Calculations on an isolated sheet of ordered Mg0.5Zn0.5Br2 (on the lattice of MgCdBr4) with GGA-PBEsol yield a calculated E_gap of 3.4 eV.
With GGA-PBEsol, we obtain for ScSe (scandium monoselenide) (space group Fm-3m, cubic) (on the lattice of ScS) an incompressibility of 162 GPa.
With MACE-MPA-0 (machine-learned potential), we obtain for BiHf2KO6 (space group P4/mmm, tetragonal) a modulus of rigidity (Hill average) of 64.72 GPa, a VRH Young's modulus of 171.9 GPa, a stiffness matrix element C11 of 289.4 GPa, a stiffness matrix element C12 of 88.77 GPa, a stiffness matrix element C13 of 103.0 GPa and a stiffness matrix element C33 of 340.9 GPa.
Calculations on ordered Mg0.5Zn0.5SnO3 (space group R3, rhombohedral) with r²SCAN yield a hole conductivity effective mass (directional harmonic mean) of 2.089 m_0.
With MACE-MPA-0 (machine-learned potential), we obtain for As2CoCr (space group Pmc21, orthorhombic) a cell volume per atom of 14 Å3/atom.
Calculations on ordered Hf0.5Zr0.25Ti0.25Si (space group Pmm2, orthorhombic) with GGA-PBEsol yield a heat of formation of -0.6 eV/atom.
Calculations on rutile magnesium fluoride with GGA-PBE yield a lowest ω_opt(Γ) (< 0 if imaginary) of 90.71 cm-1, a mean electronic dielectric constant ε_∞ of 1.971, a direction-averaged n(0) of 1.404 and a birefringence (n_e − n_o) of 0.011. When it is measured, the electronic permittivity is 1.9 (rutile), the refractive index is 1.37 (infrared range) and the size of the birefringence is 0.012 (single crystal, green light, optically positive).
With rigid-ion Morse (force field), we obtain for O8SiZr3 (space group P-43m, cubic) (+3.6% uniaxial strain along [110]) a cell volume per atom of 11 Å3/atom.
Calculations on ordered Hf0.5Ti0.5GeO4 (space group C2/m, monoclinic) (-2% biaxial strain in the (010) plane) with r²SCAN yield a d_max from Ti to its first coordination shell of 1.970 Å and a strain perpendicular to the (010) plane of 1.362 %.
Calculations on LaFe12Si6 (space group R-3m) with GGA-PBE yield a highest spin magnetic moment among all atomic sites of 2.310 μB.
Calculations on O9Pb3TiZr2 (space group Pm, monoclinic) with MACE-MPA-0+D3(BJ) (machine-learned potential) yield a heat of formation of -2.6 eV/atom.
Calculations on SiGe (space group Imm2) with r²SCAN yield a conduction-band effective mass of 0.26 m_0.
Calculations on LuScTe2 (space group R-3m) with GGA-PBEsol yield a volumetric mass density of 7.734 g/cc, a ⟨d_NN⟩ of 2.928 Å, a unit-cell edge length a of 4.160 Å, a unit cell dimension c of 20.42 Å and a mean distance d_avg of the 6 nearest atoms from the Lu site of 2.975 Å.
Calculations on B2InN2P (space group P3m1, trigonal) with MACE-MPA-0 (machine-learned potential) yield a cell volume per atom of 11 Å3/atom.
With GGA-PBE, we obtain for CdMnSeTe (space group Cm) (+1.5% uniaxial strain along [100]) a calculated E_gap of 0.5 eV.
With LDA, we obtain for Li8O6W (space group R-3, rhombohedral) (remark: doubtful) an average DOS within approximately ±0.4 eV of the Fermi level of 0.447 states/eV per atom.
With MACE-MPA-0 (machine-learned potential), we obtain for O6PbSr2Zr (space group Amm2, orthorhombic) a lowest ω_opt(Γ) (< 0 if imaginary) of -31.11 cm-1.
With SCAN, we obtain for Ge2SeSO6 (space group Pm) a conduction-band effective mass of 0.74 m_0.
With GGA-PBEsol, we obtain for C4SiTa3 (space group P-43m, cubic) (+0.75% shear strain between [001] and [110]) a calculated E_gap of 0.0 eV.
With GGA-PBEsol, we obtain for TaNb3As2N2 (space group Pmm2) a lowest ω_opt(Γ) (< 0 if imaginary) of 67.14 cm-1.
With HSE, we obtain for Al2CS (space group P3m1, trigonal) (-2.4% biaxial strain in the (11-20) plane) a calculated minimum direct band gap of 3.312 eV.
Calculations on O6PbSn2Sr (space group I-42m, tetragonal) with PBE+D3 yield a conduction-band effective mass of 0.43 m_0.
With LDA, we obtain for AlPbPt (space group Imma, orthorhombic) a cell volume per atom of 19 Å3/atom.
Calculations on HgS2Sn (space group R3m, rhombohedral) with r2SCAN+rVV10 yield a lowest ω_opt(Γ) (< 0 if imaginary) of 20.63 cm-1.
With r²SCAN, we obtain for an isolated sheet of PbO (lead(II) oxide) (+1% biaxial strain in its plane) an ionization potential of 4.8 eV.
Calculations on BaTiS3 (barium titanium sulfide) (space group R3m, rhombohedral) with MACE-MPA-0 (machine-learned potential) (remark: without LO-TO splitting) yield a top zone-centre optical mode of 344 cm-1. In the lab, BaTiS3 (hexagonal room-temperature phase, P63cm) shows a highest zone-centre phonon of 385 cm⁻¹ (300 K, polarized Raman).
Calculations on MnCoNi6 (space group Pmm2) (+4.5% uniaxial strain along [001]) with PET-OMat-S (machine-learned potential) yield a cell volume per atom of 11 Å3/atom.
With PET-OMat-S+D3(BJ) (machine-learned potential), we obtain for ordered Ga0.8Al0.2N (space group Cm, monoclinic) a heat of formation of -0.8 eV/atom.
Calculations on RbMnSb (space group P4/nmm) with SevenNet-0 (machine-learned potential) yield a cell volume per atom of 34 Å3/atom. In the lab, it shows a volume of 31.60 Å³/atom (diffraction).
Calculations on Au7Pd (space group Cmmm, orthorhombic) with EAM (force field) yield a cell volume per atom of 17 Å3/atom.
Calculations on In4N3P (space group P-43m, cubic) with MACE-MPA-0 (machine-learned potential) yield a cell volume per atom of 18 Å3/atom.
Calculations on Li2S4ScY (space group C2/m, monoclinic) (on the lattice of Li2ScBiS4) with GGA-PBEsol (remark: doubtful) yield a conduction-band effective mass of 0.55 m_0.